Computed values

formula; symmetry; experiment; theory; volume per atom [Å³/atom]
InGa2As3; Cmc21; -; r²SCAN; 24.5
NbTaAgLiO6; #5; -; SevenNet-0 (machine-learned potential); 13.6
Ga3YSc6N10; #38; -; PET-MAD-S 1.6 (machine-learned potential); 11.2
Ge2N2O; #36; volume 13.68 Å³/atom (diffraction); LDA; 13.5